compound, space group, case, method, lattice parameter a [Å], crystal density [g/cm^3], average nearest-neighbor distance ⟨dNN⟩ [Å], shortest bond length from Au to its first coordination sphere [Å], longest Au–X distance (X = first-shell neighbor) [Å], average lateral strain [%], experimental value
CsAu, Pm-3m, -1.5% uniaxial strain along [111], LDA, 4.045, 8.279, 3.460, 3.460, 3.517, 0.326, "unstrained CsAu (CsCl type, Pm-3m): density 7.065 g/cm³; unstrained CsAu (Pm-3m): a = 4.262 Å (diffraction)"